Computed values

With LDA, we obtain for RuCd6 in Fm-3m a calculated band gap of 0.00 eV.

With HSE06, we obtain for a neutral zinc self-interstitial (Zn_i) in Zn3Hg2S4Se in #119 (30-atom simulation cell) a calculated widest gap near the Fermi level of 1.000 eV and a calculated gap between filled and empty levels of 1.000 eV.

With PBEsol, we obtain for Se substituting for S in HgGe2S2 in R-3m (1 in 14) a substitution energy of 0.08 eV.

Calculations on the (100) surface of AgCuNiSn in Ama2 (8.7 Å film) with LDA yield a calculated band gap of 0.00 eV.

With LDA, we obtain for the (1 0 0) facet of ZrSc2YSb2 in #107 (film 4.2 angstroms in thickness) (remark: doubtful: it includes the strain energy of another functional's geometry) a surface energy of 1.44 J/m2.

With PBEsol, we obtain for Sr2PdZn in R3m (remark: without LO-TO splitting) a highest zone-center phonon frequency of 190 cm-1.

With PBEsol, we obtain for Ca2MgAsSb in Cmc21 a lowest optical phonon at the zone centre (negative if imaginary) of 61.71 cm⁻¹.

Calculations on a substitutional scandium impurity at the calcium site (Sc_Ca) in Cu3CaS3 in #148 (1-in-8 replacement) with r²SCAN yield a substitution energy of -0.40 eV.

Calculations on a neutral Se vacancy (site 5 of 5) in Cd3Zn3Se5Te in Cm (36-atom cell, from the pure elements) with N12 (remark: doubtful: it includes the strain energy of another functional's geometry) yield a formation energy of 2.50 eV.

With vdW-DF, we obtain for the (0 0 1) facet of TiLu2O5 in #63 (film 5.1 angstroms in thickness) (remark: doubtful: it includes the strain energy of another functional's geometry) a surface energy of 1.44 J/m2.

Calculations on the (10-10) facet of GaSc3O in #194 (film 21.0 angstroms in thickness) with HSE06 yield a density of states within about 0.2 eV of the Fermi level of 0.752 states/eV per atom.

Calculations on a substitutional gold impurity at the platinum site (Au_Pt) in Pt2HfMgSr in #119 (1-in-10 replacement) with PBEsol yield a density of states within about 0.4 eV of the Fermi level of 0.702 states/eV per atom.

With r²SCAN+rVV10, we obtain for NbSi in P213 a volume of 16.0 Å³/atom.

Calculations on the (110) surface of RuCo4Ni3 in Pmm2 (4.1 Å film) with PBEsol yield a surface energy of 2.42 J/m2.

Calculations on SnNiSb in #31 with vdW-DF yield a density of states within about 0.4 eV of the Fermi level of 0.383 states/eV per atom.

Calculations on a neutral indium-on-aluminum antisite (In_Al) in AlInSe3 in #36 (vs. pure elements, 30 atoms/cell) with r²SCAN+D4 (remark: doubtful: it includes the strain energy of another functional's geometry) yield a formation energy of 0.88 eV.

Calculations on the (1 0 0) facet of PtIr5 in #65 (film 7.7 angstroms in thickness) with r²SCAN+SOC (remark: doubtful) yield a density of states within about 0.2 eV of the Fermi level of 1.290 states/eV per atom.

Calculations on Hf4RhAu in P4/mmm with r²SCAN+SOC yield a density of states within about 0.4 eV of the Fermi level of 0.551 states/eV per atom.

With HSE06, we obtain for RuScSr2O6 in #148 (remark: not the ground state) a calculated widest gap near the Fermi level of 1.935 eV, a calculated gap between filled and empty levels of 1.935 eV and a largest spin moment on one atom of 1.845 μB. When RuScSr2O6 (P21/c) is measured, the ordered moment is 1.97 μB (for Ru, 3 K, neutron powder diffraction).

With mBEEF, we obtain for the (1 0 0) facet of Bi2RbCsS4 in #5 (film 15.7 angstroms in thickness) an ionization energy of 4.83 eV.

With PBEsol+DMFT, we obtain for NiPd2CoFe4 in #123 a largest lasting moment of a d shell in the paramagnet of 2.541 μB and a largest instantaneous moment of a d shell of 2.766 μB.

With PBEsol, we obtain for a substitutional bismuth impurity at the silver site (Bi_Ag) in AgTi2 in #139 (1-in-9 replacement) a substitution energy of 0.10 eV.

With r²SCAN, we obtain for Cd5STe4 in #8 a lattice constant a of 7.838 Å, a lattice constant b of 22.76 Å and a lattice constant c of 4.540 Å.

Calculations on the (1 1 0) facet of TiZrO4 in #109 (film 9.4 angstroms in thickness) with r²SCAN yield a surface energy of 1.02 J/m2.